Simulation summary

- Sb2SSe2 (No. 160): HSE12s computed band gap 0.67 eV [measured: Sb2SSe2 (alloy, Pnma): band gap = 1.25 eV (nanostructure, optical absorption)]
- HfTaCN (No. 156), lattice fixed to that of HfMoCN: HSE06 computed band gap 0.00 eV
- Li3VO4 (No. 139): TASK computed band gap 0.67 eV [measured: Li3VO4 (Pmn21): optical gap = 3.87 eV (single crystal, UV-visible transmission edge)]
- Mo2RhS2Se4 (No. 156): HSE06 computed band gap 0.00 eV
- ZrSi (No. 65): LAK computed band gap 0.00 eV [measured: ZrSi (B27, Pnma): band gap = 0 eV (metallic, no gap)]
- NaF5 (I41/amd): r²SCAN computed band gap 1.30 eV
- chalcopyrite AgGaTe2, at 0.5 GPa: r²SCAN computed band gap 0.75 eV [measured: AgGaTe2 (chalcopyrite, I-42d) at ambient pressure: band gap = 1.32 eV (300 K)]
- Tl2VSCl5 (No. 107), +1% biaxial strain parallel to (001): HSE12 computed band gap 2.41 eV
- Au2AgIn2Sn (R3m): LDA computed band gap 0.00 eV
- C14H12N2O4 (No. 2), at 6 GPa: rVV10 computed band gap 1.91 eV
- IrAg2Cu2Al5 (No. 8): HSE03 computed band gap 0.00 eV
- PbBiPO6 (No. 149), lattice fixed to that of BaBiPO6: r²SCAN computed band gap 1.44 eV
- KRbCd2Ir2Cl12 (C2): HSE06 computed band gap 3.81 eV
- Al2NP (R3m), at 4 GPa: WC computed band gap 0.00 eV
- CN (No. 186): HSE06 computed band gap 0.00 eV
- coesite (SiO2) (No. 15), -0.8% biaxial strain parallel to (010): HSE06 computed band gap 7.76 eV [measured: unstrained SiO2 (phase not stated): band gap = 9.0 eV (indirect)]
- MoCo2Al (No. 225): PBEsol+DMFT computed band gap 0.00 eV
- La3Zn4Si2 (No. 189), lattice fixed to that of Sc3Zn4Si2: HSE06 computed band gap 0.00 eV
- ordered Ge0.5Si4.5C (No. 156), lattice fixed to that of SnSi9C2: rev-vdW-DF2 computed band gap 0.00 eV
- CSe2 (No. 205): evGW0@PBEsol computed band gap 5.29 eV
- Bi2Te3 (C2/m): N12-SX computed band gap 1.09 eV [measured: Bi2Te3 (R-3m): band gap = 0.13 eV (298 K)]
- AsTe (No. 225): HISS+SOC computed band gap 0.00 eV
- Cu2Cr3SbSe8 (No. 166), ↑↑↓ spin order: HSE12s computed band gap 0.00 eV
- P2-NaCoO2, +4.5% shear deformation between [1-100] and [0001]: r²SCAN (remark: doubtful: two programs disagree under PBEsol) computed band gap 1.67 eV
- Ti2MoNi (No. 123): MS1 computed band gap 0.00 eV
- Mg2CoAl (No. 194), lattice fixed to that of Mg2PtAl: HISS computed band gap 0.00 eV
- CoIn8 (P-62m): MS-B86bl computed band gap 0.00 eV
- YScO3 (No. 62), -3% [001] uniaxial strain: LAK computed band gap 5.33 eV [measured: YScO3 (amorphous): band gap = 6.0 eV (film)]
- Pu2SOCl2 (No. 115): HSE06 (remark: doubtful) computed band gap 2.34 eV
- GeC (No. 160): HSE06 computed band gap 2.69 eV
- Pd2AuCuSn4 (No. 164): LDA computed band gap 0.00 eV
- Hg4Ag3 (No. 139): OFR2 computed band gap 0.00 eV